Computed values

With rVV10, we obtain for rock-salt strontium telluride an elastic constant C33 of 82.0 GPa, an elastic constant C44 of 14.7 GPa and an elastic constant C66 of 14.7 GPa.
With PBE+D3, we obtain for H-phase AlNTi2 an elastic constant C33 of 312 GPa, an elastic constant C44 of 141 GPa and an elastic constant C66 of 130 GPa.
Calculations on Cs2AgBiCl6 double perovskite (Fm-3m) with vdW-DF3-opt2 yield an elastic constant C33 of 51.6 GPa, an elastic constant C44 of 8.5 GPa and an elastic constant C66 of 8.5 GPa. As measured, it has a C44 of 8.6 GPa (give or take 1, at 293 K, by Brillouin light scattering, on a single crystal).
Calculations on Sr(NO3)2 (strontium nitrate) (No. 205) with LAK yield an elastic constant C33 of 48.9 GPa, an elastic constant C44 of 21.6 GPa and an elastic constant C66 of 21.6 GPa. As measured, it has a C44 of 15.84 GPa (298 K).
Calculations on dhcp lanthanum (No. 194) with optB86b-vdW yield an elastic constant C33 of 59.4 GPa, an elastic constant C44 of 15.6 GPa and an elastic constant C66 of 16.9 GPa.
With revPBE+D3, we obtain for AlO(OH) (aluminum oxyhydroxide) (No. 31) an elastic constant C33 of 350 GPa, an elastic constant C44 of 175 GPa and an elastic constant C66 of 127 GPa.
With revPBE, we obtain for Cr3Si-type GeV3 an elastic constant C33 of 242 GPa, an elastic constant C44 of 48.5 GPa and an elastic constant C66 of 48.5 GPa. Experiment gives it a C44 of 70 GPa (A15).
With BEEF-vdW, we obtain for marcasite-type iron diselenide (No. 58) an elastic constant C33 of 215 GPa, an elastic constant C44 of 66.9 GPa and an elastic constant C66 of 102 GPa.
With r2SCAN+D4, we obtain for Ca3Fe2O12Si3 (No. 230) an elastic constant C33 of 287 GPa, an elastic constant C44 of 82.7 GPa and an elastic constant C66 of 82.7 GPa. Experimentally, Ca3Fe2O12Si3 (Ia-3d) has a C44 of 85 GPa (andradite, garnet, single crystal, 298 K, 96 mol% andradite).
With LAK, we obtain for α-NbO2 (I41/a) an elastic constant C33 of 363 GPa, an elastic constant C44 of 91.9 GPa and an elastic constant C66 of 56.6 GPa. As measured, it has a C33 of 388 GPa (low-temperature phase (distorted rutile), single crystal, low temperature), a C44 of 94 GPa (295 K, ultrasonic velocities) and a C66 of 57 GPa (low-temperature phase (distorted rutile), single crystal, low temperature).
With OFR2, we obtain for hcp lutetium an elastic constant C33 of 99.8 GPa, an elastic constant C44 of 33.0 GPa and an elastic constant C66 of 34.1 GPa. Experiment gives it a C33 of 80.86 GPa (hcp, single crystal, 300 K), a C44 of 26.79 GPa (hcp, single crystal, 300 K, adiabatic) and a C66 of 29.12 GPa (hcp, single crystal, 77.2 K).
Calculations on Ta2AlC MAX phase (P63/mmc) with HSEsol yield an elastic constant C33 of 364 GPa, an elastic constant C44 of 172 GPa and an elastic constant C66 of 112 GPa.
Calculations on KF (potassium fluoride) (No. 225) with HSEsol yield an elastic constant C33 of 74.1 GPa, an elastic constant C44 of 14.0 GPa and an elastic constant C66 of 14.0 GPa. Experiment gives KF (Fm-3m) a C44 of 12.5 GPa (rocksalt).
Calculations on Yb2Ti2O7 (ytterbium titanate) (No. 227) with revPBE yield an elastic constant C33 of 294 GPa, an elastic constant C44 of 80.2 GPa and an elastic constant C66 of 80.2 GPa.
Calculations on rock-salt HfN (Fm-3m) with RPBE yield an elastic constant C33 of 538 GPa, an elastic constant C44 of 110 GPa and an elastic constant C66 of 110 GPa. As measured, it has a C44 of 150 GPa (295 K, neutron scattering).
Calculations on CsCl-type AgLa with vdW-DF2 yield an elastic constant C33 of 58.2 GPa, an elastic constant C44 of 17.4 GPa and an elastic constant C66 of 17.4 GPa. In experiments on it, the C44 is 20.9 GPa (270 K, elastic constant measurement).
Calculations on FePb4S14Sb6 (No. 14) with PBE+U (remark: it relaxed far from the starting structure) yield an elastic constant C33 of 34.2 GPa, an elastic constant C44 of 15.9 GPa and an elastic constant C66 of 7.3 GPa.
With revPBE, we obtain for Tl3AsSe3 (thallium arsenic selenide) (No. 160) (remark: it relaxed far from the starting structure) an elastic constant C33 of 2.1 GPa, an elastic constant C44 of 0.6 GPa and an elastic constant C66 of 2.2 GPa. In the lab, it shows a C33 of 37.2 GPa (acoustic velocity) and a C44 of 8.15 GPa (acoustic velocity).
Calculations on AlB2-type titanium diboride with rev-vdW-DF2 yield an elastic constant C33 of 453 GPa, an elastic constant C44 of 263 GPa and an elastic constant C66 of 292 GPa. Measurements on it find a C33 of 440 GPa (single crystal), a C44 of 250 GPa (single crystal) and a C66 of 302.7 GPa (resonant ultrasound spectroscopy).
Calculations on monoclinic copper germanium sulfide with r2SCAN0 yield an elastic constant C33 of 144 GPa, an elastic constant C44 of 32.3 GPa and an elastic constant C66 of 40.5 GPa.
With BLYP, we obtain for alpha-Li2IrO3 (C2/m) an elastic constant C33 of 174 GPa, an elastic constant C44 of 31.9 GPa and an elastic constant C66 of 58.1 GPa.
With RPBE, we obtain for rock-salt EuSe (Fm-3m) an elastic constant C33 of 93.9 GPa, an elastic constant C44 of 21.8 GPa and an elastic constant C66 of 21.8 GPa. In experiments on EuSe (Fm-3m), the C44 is 22.8 GPa (cubic, 77 K).
With revTPSS, we obtain for chalcopyrite cadmium germanium arsenide an elastic constant C33 of 71.3 GPa, an elastic constant C44 of 35.9 GPa and an elastic constant C66 of 35.0 GPa. Experimentally, it has a C33 of 83.4 GPa (tetragonal, single crystal, 298 K), a C44 of 43.2 GPa (single crystal) and a C66 of 40.8 GPa (tetragonal, single crystal, 298 K).
Calculations on NaCl-type yttrium monosulfide with r2SCAN+rVV10 yield an elastic constant C33 of 254 GPa, an elastic constant C44 of 26.6 GPa and an elastic constant C66 of 26.6 GPa. In the lab, it shows a C44 of 30 GPa.
Calculations on wolframite-type magnesium tungstate with PBE+U yield an elastic constant C33 of 270 GPa, an elastic constant C44 of 70.1 GPa and an elastic constant C66 of 40.1 GPa.
Calculations on hcp yttrium (No. 194) with HSE06+D3 yield an elastic constant C33 of 80.5 GPa, an elastic constant C44 of 30.1 GPa and an elastic constant C66 of 32.2 GPa. Experiment gives Y (P63/mmc) a C33 of 76.9 GPa (hexagonal, single crystal, 298 K, adiabatic), a C44 of 24.3 GPa (hcp, 300 K) and a C66 of 24.7 GPa (hexagonal, single crystal, 298 K).
With DFT-PBE, we obtain for wolframite indium niobate an elastic constant C33 of 264 GPa, an elastic constant C44 of 63.8 GPa and an elastic constant C66 of 45.1 GPa.
With optB86b-vdW, we obtain for barringerite (diiron phosphide) an elastic constant C33 of 302 GPa, an elastic constant C44 of 107 GPa and an elastic constant C66 of 96.8 GPa.
Calculations on chromite (FeCr2O4) with r2SCAN+D3 (remark: D3 may have made this false) yield an elastic constant C33 of 259 GPa, an elastic constant C44 of 80.0 GPa and an elastic constant C66 of 80.0 GPa. Experimentally, it has a C44 of 117 GPa (chromite, spinel, single crystal, 298 K).
Calculations on calcite (calcium carbonate) with r2SCAN+rVV10 yield an elastic constant C33 of 91.3 GPa, an elastic constant C44 of 37.3 GPa and an elastic constant C66 of 47.7 GPa. Experiment gives it a C33 of 84 GPa (calcite), a C44 of 34.2 GPa (calcite, single crystal, 298 K) and a C66 of 43.3 GPa (calcite, single crystal).
Calculations on CInTi2 MAX phase with optB88-vdW yield an elastic constant C33 of 246 GPa, an elastic constant C44 of 84.6 GPa and an elastic constant C66 of 107 GPa.
With PBE+D3, we obtain for eskolaite (chromia) an elastic constant C33 of 333 GPa, an elastic constant C44 of 146 GPa and an elastic constant C66 of 88.6 GPa. Experimentally, it has a C33 of 362 GPa (eskolaite, 298 K) and a C44 of 159 GPa (eskolaite, 298 K).